DFT results

GdFeO3 (Pnma) / DFT (PBE) (remark: the highest polar mode's) / TO phonon at Γ 496 cm⁻¹
TlPbI3 (thallium lead iodide) (No. 63) / RPBE / energy of formation -0.7 eV/atom
LaAl (No. 63) / DFT (PBE) / volume 27 Å³/atom
A15 Mo3Al (No. 223) / rev-vdW-DF2 / energy of formation -0.2 eV/atom
BiCuOSe (bismuth copper oxyselenide) (No. 129) / r²SCAN, corrected for spin-orbit coupling / energy of formation -0.6 eV/atom
cesium silver antimony chloride double perovskite (No. 225), after r2SCAN+rVV10 structural relaxation / HISS / computed band gap 2.6 eV
Ba2NiWO6 (Fm-3m) / PBE0 / lattice constant a 8.065 Å; vs experiment: a = 8.064 Å (diffraction)
RuIn3 (No. 136) / HSEsol / Debye temperature 318 K; vs experiment: Debye temperature = 258 K (single crystal, calorimetric, specific heat)
δ-MoN (P63mc) / DFT (PBEsol) / lattice constant a 5.682 Å / lattice constant c 5.621 Å; vs experiment: a = 5.725, c = 5.608 Å (hexagonal, N superlattice)
calciotantite (CaTa4O11) / r2SCAN meta-GGA / electronic permittivity 4.74
GdRh2 (No. 227) / B3LYP / energy of formation -0.9 eV/atom; vs experiment: formation enthalpy = -196.2 kJ/mol (powder, direct synthesis calorimetry)
A15 trichromium silicide / rev-vdW-DF2 / bulk modulus 255 GPa